| Formula | Space group | System | Functional | Remark | Result | experimental value |
|---|---|---|---|---|---|---|
| KAlSTe | No. 24 | - | DFT-PBEsol | doubtful | direction-averaged hole mass mh (harmonic mean) 0.674 m_0 | - |
| Ti2Co3Zn | No. 166 | - | DFT-PBEsol | - | c33 335.6 GPa; c44 76.53 GPa; isotropic Poisson ratio (VRH) 0.301; longitudinal wave velocity of the polycrystalline aggregate 6.501 km s⁻¹; shear sound speed (polycrystalline) 3.467 km s⁻¹; Debye temperature (elastic) 499.6 K | - |
| C15H10O2 | No. 2 | - | r2SCAN0 | - | calculated Eg 3.3 eV | - |
| C17H22B10 | No. 2 | - | r2SCAN+D3(BJ) | doubtful | effective mass of electrons 5.66 m_0 | - |
| TaIrNi2 | No. 123 | on the lattice of TaCoNi2 | HSE12s | - | calculated Eg 0.0 eV | - |
| GeC (germanium carbide) | No. 115 | - | GFN1-xTB (tight binding) | - | average volume per atom 13 Å3/atom | - |
| BaPdIrSi2 | No. 119 | - | DFT (r2SCAN) | - | density of electronic states g(E) within roughly 0.2 eV on either side of the Fermi level 0.525 states/eV per atom | - |
| merenskyite (palladium ditelluride) | - | +1.5% biaxial strain in the (10-10) plane | r2SCAN+SOC | - | average volume per atom 26 Å3/atom | unstrained PdTe2 (P-3m1): volume = 23.90 Å³/atom (113 K, diffraction) |
| MoCu | No. 221 | - | vdW-DF3-opt1 | - | formation energy per atom 0.5 eV/atom | - |
| HfNbSeTe3 | No. 6 | - | DFT (r2SCAN) | doubtful: it includes the strain energy of another functional's geometry | formation energy per atom -0.8 eV/atom | - |
| Pb3CdSe4 | Amm2 | at 2 GPa | rev-vdW-DF2 | - | calculated Eg 0.3 eV | - |
| pyrite platinum diphosphide | - | - | DFT (r2SCAN) | - | formation energy per atom -0.8 eV/atom | - |
| alpha-Ti3C2Si | - | +2% biaxial strain in the (10-10) plane | hybrid DFT (HSE06) | - | average volume per atom 12 Å3/atom | unstrained Ti3C2Si (P63/mmc): volume = 11.89 Å³/atom (diffraction) |
| Ba2PBr | No. 166 | - | DFT (LDA) | - | effective mass of electrons 0.48 m_0 | - |
| Sc2TaFe2 | No. 65 | - | hybrid DFT (HSE06) | - | density of electronic states g(E) within roughly 0.2 eV on either side of the Fermi level 0.369 states/eV per atom | - |
| CrO2Cl2 | No. 4 | at 0.5 GPa | HSE06+D3 | - | calculated smallest direct gap 3.629 eV | - |